Crystal	Symmetry	System	experiment	Method	Remark	Result
monoclinic Pt₂NiCu₃	Cm	-	-	DFT (LDA)	doubtful: the average over energy may be far from the value at the Fermi level itself, and can even change the other way	density of states within about 0.2 eV of the Fermi level 0.773 states/eV per atom
GeSe2	P-3m1	-	-	DFT-PBEsol	-	density of states within about 0.2 eV of the Fermi level 0.303 states/eV per atom; mean Fermi velocity 3.403 10⁵ m/s
SnSi3C2Ge2	P3m1	-	-	DFT-PBEsol	-	density of states within about 0.2 eV of the Fermi level 0.226 states/eV per atom
monoclinic PtPd₄NiSi₃	Pm	-	-	DFT-PBE	-	density of states within about 0.2 eV of the Fermi level 0.244 states/eV per atom
Pb2CuN2	I4/mmm	-	-	DFT-PBEsol	doubtful	density of states within about 0.2 eV of the Fermi level 0.323 states/eV per atom
C40 NbSi₂	-	-	shear modulus 153.2 GPa (single crystal, resonant ultrasound spectroscopy), Young's modulus 362.8 GPa (single crystal, resonant ultrasound spectroscopy), C11 380.2 GPa (single crystal, resonant ultrasound spectroscopy), C12 75.9 GPa (single crystal, resonant ultrasound spectroscopy), C13 88.3 GPa (single crystal, resonant ultrasound spectroscopy)	DFT-PBEsol	-	density of states within about 0.2 eV of the Fermi level 0.366 states/eV per atom; shear modulus (Hill average) 148.5 GPa; Young's modulus (Hill average) 352.7 GPa; elastic constant C11 372.1 GPa; elastic constant C12 78.91 GPa; elastic constant C13 82.54 GPa
cubic Ag	Fm3̄m	at a pressure of 2 GPa	-	DFT-PBE	-	density of states within about 0.2 eV of the Fermi level 0.270 states/eV per atom; mean Fermi velocity 14.04 10⁵ m/s
hexagonal Ni₃Sb	P6₃/mmc	-	-	AM05	-	density of states within about 0.2 eV of the Fermi level 0.798 states/eV per atom